Computed values

- Ba2ZrVS6 in P-3m1, -1.5% biaxial strain in the (11-20) plane: DFT (PBE) maximum atom-resolved spin moment 0.399 Bohr magnetons, strain energy 3.094 meV atom⁻¹, average in-plane stress (tensile positive) -1.352 GPa
- TiPbCSn in P3m1: DFT (PBE) N(E) within ~0.2 eV of E$_F$ 0.622 states/eV per atom, spin polarization near the Fermi level 32.82 %, maximum atom-resolved spin moment 2.090 Bohr magnetons
- V2HfSi in Fm-3m, +3% uniaxial strain along [001], other dimensions held: MACE-MPA-0 (machine-learned potential) strain energy 6.484 meV atom⁻¹, uniaxial normal stress (compression negative) 4.360 GPa
- AgCuAl in R3m: DFT (PBEsol) atomic volume 14.5 Å3/atom
- YScIn$_2$N$_4$ in Pm, +3% biaxial strain in the (001) plane: r2SCAN meta-GGA (remark: doubtful) strain energy 27.39 meV atom⁻¹
- BaTaO$_3$ in Pm$\bar{3}$m, +2% biaxial strain in the (111) plane: DFT-LDA N(E) within ~0.2 eV of E$_F$ 0.226 states/eV per atom, strain energy 9.764 meV atom⁻¹, average in-plane stress (tensile positive) 6.072 GPa
- In$_3$AlP$_2$As$_2$ in Cm: PW91 hole effective mass (harmonic mean over directions) 0.117 mₑ
- ZrGeO$_4$ (zirconium germanate) in I$\bar{4}$m2, +3% biaxial strain in the (110) plane, other dimensions held: HSE06@PBE computed VBM–CBM gap 4.14 eV
- hcp aluminum in P6$_3$/mmc, -2.4% biaxial strain in the (0001) plane: DFT (PBE) (remark: doubtful) strain energy 10.38 meV atom⁻¹
- AlNbO$_2$Se$_2$ in Cmmm: PET-OMat-S (machine-learned potential) (remark: without LO-TO splitting) highest optical phonon frequency at Γ 581 cm⁻¹
- Zn$_2$HfTiO$_6$ in C2/m: DFT (PBE) hole effective mass (harmonic mean over directions) 0.853 mₑ
- L12 Pd$_3$Sn in Pm$\bar{3}$m: RPBE minimum optical phonon frequency ω$_{min}$ at the Γ point (imaginary modes negative) 97.50 cm⁻¹
- 2H-CuAlO2 in P63/mmc, -3.6% biaxial strain in the (0001) plane: DFT (PBE) computed E$_g$ (direct) 2.458 eV
- CdZnW2O8 in P2, +3% biaxial strain in the (010) plane, other dimensions held: PET-OMat-S (machine-learned potential) strain energy 20.02 meV atom⁻¹, average in-plane stress (tensile positive) 7.999 GPa
- GaAlO$_3$ in Cm, -1% biaxial strain in the (001) plane: DFT (PBE) computed VBM–CBM gap 3.01 eV; vs experiment: GaAlO3 (alloy, R-3c): band gap 6.45 eV (film, XPS energy-loss onset)
- Ti$_2$Fe$_4$InAs in R$\bar{3}$m: revPBE computed VBM–CBM gap 0.00 eV